First-principles data

CuGeSiP3 in Cm by HSE06 => DOS within ~0.4 eV of EF 0.070 states/eV per atom
Ga5As2Sb3 in I-4m2, +2.4% uniaxial strain along [110] by MACE-MPA-0+D3(BJ) (machine-learned potential) => average volume per atom 26.4 A^3/atom
L12 PdCu3 in Pm-3m, +2% uniaxial strain along [001] by PET-OMAD-S (machine-learned potential) => strain energy per atom 1.344 meV/atom, σ (uniaxial, tension positive) 1.829 GPa
corundum-type dititanium trioxide in R-3c, +3% uniaxial strain along [1-100] by PBEsol => average volume per atom 10.3 A^3/atom [expt.: unstrained Ti2O3 (R-3c): volume 10.44 Å³/atom (diffraction)]